Calculated properties

We ran r2SCAN meta-GGA on NiNbP2 (P63/mmc) and found that its cell volume per atom is 14.0 Å^3/atom. As measured, NiNbP2 (Pnma) has a volume of 13.78 Å³/atom (diffraction).

We ran DFT (PBEsol) on Mg3ZnTe4 (Cm) and found that its cell volume per atom is 32.0 Å^3/atom.

When Sr3Au2Pb4 (C2/m) is calculated with r2SCAN meta-GGA, the cell volume per atom is 30.6 Å^3/atom.

We ran r2SCAN+rVV10 on Hf5NbRu4 (P4/mmm) and found that its cell volume per atom is 17.3 Å^3/atom.